Calculated properties

Q: What does r²SCAN give for B20 RhGe?
A: The colour parameter L* is 77, the a* coordinate in CIELAB color space is -5, the color parameter b* is 0.00 and the CIELAB chroma C* is 5.

Task: estimate the r²SCAN result for Sc6Te3Se2S (space group C2/m, no. 12).
Answer: C46 13.1 GPa

Task: estimate the r²SCAN result for Hf2AlBi3 (space group P-4m2).
Answer: Hf 5d PDOS at EF (states/eV/Hf atom) 0.60, Al 3p PDOS at EF (states/eV/Al atom) 0.27, Bi 6s PDOS at EF (states/eV/Bi atom) 0.020 and Bi 6p PDOS at EF (states/eV/Bi atom) 0.22

Q: What does r²SCAN give for Sc2IrPdAl4 (space group Amm2)?
A: The spectral width of the hyperbolic regime is 0.00 eV and the average interband contribution to Im(ε) in the 800–2500 nm range is 32.

Q: What does r²SCAN+U shifted to the HSE06 gap give for CaMg30CoO32 (space group P4/mmm, no. 123)?
A: The index of refraction at 589 nm for light polarized perpendicular to the c-axis is 1.71 and the index of refraction along c at a wavelength of 589 nm is 1.72.

Task: estimate the r²SCAN result for Sc4PdZn2Al (space group R-3m).
Answer: first-neighbor distance r(Sc–Pd) 2.80 Å, first-neighbor distance r(Sc–Zn) 2.84 Å and first-neighbor distance r(Sc–Al) 2.92 Å

Q: What does HSE06 give for La3RhO7 (space group Cmcm, no. 63)?
A: The calculated bandgap energy is 0.99 eV.

Task: estimate the r²SCAN result for Y5IrGe2 (space group Pnma, no. 62).
Answer: N(EF) including spin-orbit coupling 0.63 per eV per atom

Task: estimate the r²SCAN result for Nb2WMn (space group Fm-3m).
Answer: volume 16.1 Å³/atom

Task: estimate the r²SCAN result for Ca5Si2P (space group I4/mcm).
Answer: number of electrons outside the atoms per formula unit 0.37

Q: What does r²SCAN give for La12MgNi5 (space group Immm)?
A: The principal EFG component Vzz at the Mg site is -0.55 ×10²¹ V/m², the electric field gradient asymmetry η at the magnesium nucleus is 0.04, the magnitude of CQ(Mg) is 2.65 MHz and the max. NQR freq. (Mg) is 0.796 MHz.

Task: estimate the r²SCAN+U result for GdCu3(OH)6Cl3 (space group P-3m1, no. 164).
Answer: formation enthalpy -1.39 eV/atom

Task: estimate the r²SCAN+rVV10 result for Cs4Ac3BiS8 (space group R-3m, no. 166).
Answer: formation enthalpy -1.87 eV/atom

Task: estimate the r²SCAN result for Cu2NiSn3S8 (space group R-3m).
Answer: Bader volume averaged over Cu sites 14.5 Å3, Bader volume averaged over Ni sites 10.7 Å3, Bader volume averaged over Sn sites 14.5 Å3 and Bader volume averaged over S sites 23.9 Å3

Q: What does r²SCAN give for Mo3Cr3Ge2 (space group Pmm2, no. 25)?
A: The minimum Cr–Cr interatomic distance is 2.36 Å, the first-neighbor distance r(Mo–Cr) is 2.38 Å, the minimum Mo–Mo interatomic distance is 2.44 Å and the first-neighbor distance r(Cr–Ge) is 2.63 Å.

Task: estimate the r²SCAN result for YScPt (space group P-62m).
Answer: worst-axis ρ0λ 38.1 ×10⁻¹⁶ Ω m²

Task: estimate the r²SCAN+rVV10 shifted to the HSE06 gap result for C17H14Cl2N2O2 (space group P-1, no. 2).
Answer: calculated offset of the absorption onset above the band gap 0.16 eV, threshold energy for direct absorption of 10 per micrometer 2.25 eV, α_dir(589 nm) 0.00 per μm and ideal solar cell efficiency for a 0.5 μm thick absorber with direct absorption only 17.1 %

Task: estimate the r²SCAN result for LaCdTl (space group P63/mmc).
Answer: magnetization 0.041 T and spin polarization at the Fermi level -22 %

Task: estimate the r²SCAN+rVV10 result for SbAsTe3 (space group Pnma, no. 62).
Answer: C44 13.4 GPa, C55 9.0 GPa and C66 30.4 GPa

Q: What does r²SCAN give for Co5Ni2 (space group C2/m, no. 12)?
A: The site-resolved magnetic moment (Ni) is 0.72 μ_B.

Task: estimate the r²SCAN result for Hf4AlSi (space group I422).
Answer: G 87.4 GPa, elastic modulus 215 GPa, ν 0.23, density 11 g/cm^3, bulk modulus B 132 GPa and universal anisotropic index 0.23

Q: What does r²SCAN give for YMn6Sn6 (space group P6/mmm, no. 191)?
A: The site-resolved magnetic moment (Y) is -0.23 μ_B and the site-resolved magnetic moment (Mn) is 3.73 μ_B.
Experiment gives it an ordered moment of 1.95 μB (single crystal, for Mn, 1.5 K, single-crystal neutron diffraction).

Q: What does r²SCAN+rVV10 give for CsMgGaBr4 (space group P21/m)?
A: The formation enthalpy is -1.45 eV/atom.

Q: What does r²SCAN + SOC give for Cs3GaSe3 (space group P21/c, no. 14)?
A: The hole-band spin splitting is 0.00 meV, the valence-band spin-splitting strength αv is 0.00 eV Å, the conduction-band spin splitting Δc is 0.00 meV and the linear spin-splitting coefficient of the conduction band is 0.00 eV Å.

Task: estimate the r²SCAN+rVV10 result for Ca5As4 (space group Cmce, no. 64).
Answer: average partial charge on calcium by Bader partitioning 1.40 e and average partial charge on arsenic by Bader partitioning -1.74 e

Q: What does r²SCAN give for FeRh5Ga4 (space group P4/mmm)?
A: The G is 82.1 GPa, the elastic modulus is 218 GPa, the ν is 0.33, the density is 10.5 g/cm^3, the bulk modulus B is 212 GPa and the universal anisotropic index is 0.11.

Task: estimate the r²SCAN result for MgZn2O3 (space group P-3m1, no. 164).
Answer: average partial charge on magnesium by Bader partitioning 1.75 e, average partial charge on zinc by Bader partitioning 1.33 e and average partial charge on oxygen by Bader partitioning -1.47 e

Task: estimate the r²SCAN+U result for Mn3Ti(PO4)4 (space group Pm, no. 6).
Answer: first-neighbor distance r(P–O) 1.50 Å, first-neighbor distance r(Mn–O) 1.86 Å and first-neighbor distance r(Ti–O) 1.89 Å

Task: estimate the r²SCAN result for FeCo5Ga6 (space group Immm, no. 71).
Answer: net spin moment 0.00 μB/atom

Q: What does r²SCAN+rVV10 give for C12H34B12N4 (space group P-1, no. 2)?
A: The average partial charge on carbon by Bader partitioning is 0.42 e, the average partial charge on hydrogen by Bader partitioning is -0.17 e, the average partial charge on boron by Bader partitioning is 0.50 e and the average partial charge on nitrogen by Bader partitioning is -1.34 e.

Task: estimate the r²SCAN result for C15 Laves phase CeMg2 (space group Fd-3m, no. 227).
Answer: 5d-projected electron count per Ce site in the occupied bands 2.7, DOS-weighted average of E − EF over occupied Ce 5d states -1.12 eV, 4f-projected electron count per Ce site in the occupied bands 1.2 and DOS-weighted average of E − EF over occupied Ce 4f states -0.52 eV

Task: estimate the r²SCAN result for Ta2Ga (space group I4/mcm, no. 140).
Answer: plasma energy 3.89 eV, RMS Fermi velocity 4.59 ×10⁵ m/s, ρ·λ 15.1 ×10⁻¹⁶ Ω m², minimum plasma frequency 3.15 eV, ωp,max 5.06 eV and resistivity–mean free path product along the best axis 9.55 ×10⁻¹⁶ Ω m²